{"formula": "rhombohedral GeSi7C2", "sg": "R3m, No. 160", "case": "(0001) biaxial strain, ε = -2%", "xc": "DFT (r2SCAN)", "average volume per atom [Å³ per atom]": 15.9}
{"formula": "monoclinic SnPbTeSe", "sg": "P21/m, No. 11", "case": "sheared by +2.4% between the [100] and [010] axes", "xc": "DFT (r2SCAN)", "E(ε) − E(0) [meV per atom]": 1.649, "τ_shear [GPa]": 0.707}
{"formula": "rhombohedral NiCo2Ge2", "sg": "R3m, No. 160", "case": "pressurized to 8 GPa", "xc": "DFT (PBEsol)", "average volume per atom [Å³ per atom]": 11.2}
{"formula": "tetragonal RhLaAs", "sg": "I41md, No. 109", "xc": "AM05+SOC", "DOS within ~0.2 eV of E_F [states/eV per atom]": 0.571}
{"formula": "SrIrGe3", "sg": "I4mm", "xc": "r2SCAN+rVV10", "average volume per atom [Å³ per atom]": 20.0}
{"formula": "half-Heusler IrTiSb", "case": "uniaxially strained by -2.4% along [110]", "xc": "mBJ", "computed direct gap E_g,dir [eV]": 1.755, "experimental value": "unstrained IrTiSb (F-43m): smallest direct gap = 2.4 eV (powder, diffuse reflectance)"}
{"formula": "chalcopyrite zinc germanium nitride", "xc": "PET-OMat-S (machine-learned potential)", "minimum optical phonon frequency ω_min at the Γ point (imaginary modes negative) [cm⁻¹]": 162.1, "lattice thermal conductivity at room temperature, averaged over x, y and z [W/mK]": 46.74, "300 K lattice thermal conductivity (LTC) transverse to the c axis [W/mK]": 44.95, "phonon thermal conductivity along the c-axis at room temperature [W/mK]": 50.33, "mean κ_lat of the monoisotopic crystal at room temperature [W/mK]": 50.65}
{"formula": "Y2Cu3In", "sg": "Cm", "xc": "MACE-MPA-0 (machine-learned potential)", "remark": "without LO-TO splitting", "highest-frequency Γ mode without LO–TO splitting [cm⁻¹]": 184}
{"formula": "rhombohedral ZnMgO2", "sg": "R3m, No. 160", "case": "(0001) biaxial strain, ε = +2%", "xc": "rigid-ion Morse (force field)", "average volume per atom [Å³ per atom]": 12.2}
{"formula": "MgSn5", "sg": "R32", "xc": "DFT (r2SCAN)", "DOS within ~0.2 eV of E_F [states/eV per atom]": 0.485, "orientationally averaged unscreened plasma frequency [eV]": 7.694, "ω_p (basal plane) [eV]": 7.950, "Drude plasma energy ħω_p along the c axis [eV]": 7.154, "product of resistivity and electron mean free path, averaged over directions [10⁻¹⁶ Ω m²]": 9.751, "ρ_0λ within the basal plane [10⁻¹⁶ Ω m²]": 9.326}
{"formula": "LiYPtPb", "sg": "F-43m", "case": "on the lattice of LiYPtSn", "xc": "hybrid DFT (HSE06)", "computed band-gap energy [eV]": 0.92}
{"formula": "Hf2ZrSSe5", "sg": "Cm", "case": "-2% biaxial strain in the (001) plane", "xc": "DD-r2SCANH", "computed direct gap E_g,dir [eV]": 2.006}
{"formula": "tetragonal lead metatantalate", "sg": "P4/mmm, No. 123", "case": "uniaxially strained by +0.75% along [001]", "xc": "r2SCAN0", "computed direct gap E_g,dir [eV]": 4.852}
{"formula": "tetragonal RuMoVTa", "sg": "P4mm, No. 99", "case": "+1.5% (100) biaxial strain, out-of-plane dimension fixed", "xc": "hybrid DFT (HSE06)", "remark": "without LO-TO splitting", "highest-frequency Γ mode without LO–TO splitting [cm⁻¹]": 320}
{"formula": "hexagonal GaCu2Ag", "sg": "P-6m2, No. 187", "xc": "DFT (r2SCAN)", "mass density [g/cm³]": 9.028, "mean nearest-neighbour distance [Å]": 2.603, "a-axis lattice constant [Å]": 2.767, "length of lattice vector c [Å]": 8.452, "average distance from the Ga site to its 12 nearest neighbors [Å]": 2.662}
{"formula": "rhombohedral AlInN2", "sg": "R-3m, No. 166", "case": "(0001) biaxial strain, ε = +3.6%", "xc": "DFT-LDA", "E(ε) − E(0) [meV per atom]": 39.72, "mean in-plane stress (negative in compression) [GPa]": 16.51}
{"formula": "orthorhombic indium monosulfide", "sg": "Pnnm, No. 58", "xc": "HSE06+D3(BJ)", "computed direct gap E_g,dir [eV]": 2.471, "experimental value": "smallest direct gap = 2.45 eV (single crystal, 290 K, electroreflectance)"}
{"formula": "CsCl-type CoTi", "xc": "DFT-LDA", "DOS within ~0.4 eV of E_F [states/eV per atom]": 1.341, "spin polarization near the Fermi level [%]": 0.95, "maximum site-projected spin moment [μB]": 0.138}
{"formula": "epsilon-indium(III) sulfide", "case": "sheared by +1.5% between the [0001] and [1-100] axes", "xc": "DFT-LDA", "minimum optical phonon frequency ω_min at the Γ point (imaginary modes negative) [cm⁻¹]": 61.46}
{"formula": "tetragonal AgCuBeSiS4", "sg": "I-4, No. 82", "xc": "hybrid DFT (HSE06)", "computed band-gap energy [eV]": 2.78}
{"formula": "orthorhombic Pb2Sn2SSe2Te", "sg": "Pmm2, No. 25", "xc": "ωB97X", "remark": "doubtful: it includes the strain energy of another functional's geometry", "mixing enthalpy with respect to Pmm2 Pb4SSe2Te and Pmm2 Sn4SSe2Te [meV per atom]": -16.71}
{"formula": "Ba2V3O9", "sg": "P21", "case": "+1.5% uniaxial strain along [001]", "xc": "HSEsol", "total magnetic moment per atom [μ_B/atom]": 0.07}
{"formula": "D019 AlLa3", "xc": "SevenNet-0 (machine-learned potential)", "average volume per atom [Å³ per atom]": 30.9}
{"formula": "ZrPd5", "sg": "Cmmm", "xc": "WC", "average volume per atom [Å³ per atom]": 15.4}
{"formula": "Ta3Ru", "sg": "Fm-3m", "xc": "PBEsol+DMFT", "largest persistent d-electron local moment in the paramagnet [μB]": 0.078, "maximum short-time (τ = 0) d-shell moment [μB]": 1.539, "quasi-particle mass in units of the bare band mass": 1.036}
{"formula": "tetragonal HfCaN2", "sg": "I-42d, No. 122", "xc": "DFT (PBEsol)", "orientationally averaged effective hole mass (harmonic average) [m₀]": 1.222, "isotropic shear modulus μ (Hill approximation) [GPa]": 26.97, "aggregate Young's modulus Y (VRH) [GPa]": 73.09, "single-crystal elastic constant C11 [GPa]": 204.6, "single-crystal elastic constant C12 [GPa]": 75.53}
{"formula": "KPbIrH6", "sg": "P3m1", "xc": "DFT (r2SCAN)", "low-frequency dielectric constant": 22.3}
{"formula": "tetragonal Pt3Mn2", "sg": "I4/mmm, No. 139", "xc": "DFT (PBEsol)", "remark": "not the ground state", "transverse sound velocity v_t of the polycrystalline aggregate [km/s]": 2.087, "Debye temperature from elastic constants [K]": 286.5}
{"formula": "tetragonal ZnSrSi2N4", "sg": "I-4, No. 82", "xc": "DFT (PBEsol)", "average volume per atom [Å³ per atom]": 11.7}
{"formula": "orthorhombic VCuAuAgTe4", "sg": "P222, No. 16", "xc": "hybrid DFT (HSE06)", "average volume per atom [Å³ per atom]": 30.5}
{"formula": "Ga5PAsSb3", "sg": "R3m", "xc": "r2SCAN+D4", "computed band-gap energy [eV]": 0.00}
{"formula": "In4AlPAs4", "sg": "R3m", "case": "-3% uniaxial strain along [11-20]", "xc": "AK13", "computed direct gap E_g,dir [eV]": 1.044}